MnPd5Ni6 (Pmm2)
functional: DFT (PBEsol)
volume: 12 Å³/atom

MgLi2SiSe2S2 (C2)
functional: r2SCAN meta-GGA
volume: 22 Å³/atom

monoclinic InGaSe3 (No. 9)
functional: DFT (PBEsol)
volume: 26 Å³/atom

Sr4Mg3Ag (P4/mmm)
functional: r2SCAN+rVV10
volume: 34 Å³/atom

monoclinic CoPd2PtNi8B4 (No. 8)
functional: DFT (PBEsol)
volume: 10 Å³/atom

tetragonal MnBeSe2 (No. 115)
functional: DFT (PBEsol)
volume: 20 Å³/atom

orthorhombic La2Sc2HfZrPt4 (No. 21)
functional: PET-OMat-S (machine-learned potential)
volume: 23 Å³/atom

NbRu2Al (P4/mmm)
functional: DFT (PBEsol)
volume: 14 Å³/atom
experimental value: NbRu2Al (Fm-3m): volume 14.43 Å³/atom (diffraction)

tetragonal Sc5CoAg4 (No. 123)
functional: r2SCAN+rVV10
volume: 19 Å³/atom

Ba2IrO4 (I4/mmm)
functional: MACE-MPA-0 (machine-learned potential)
volume: 16 Å³/atom

rhombohedral SbAs3P12 (No. 160)
functional: rev-vdW-DF2
volume: 20 Å³/atom

rhombohedral RuCo6 (No. 148)
functional: SevenNet-l3i5 (machine-learned potential)
volume: 11 Å³/atom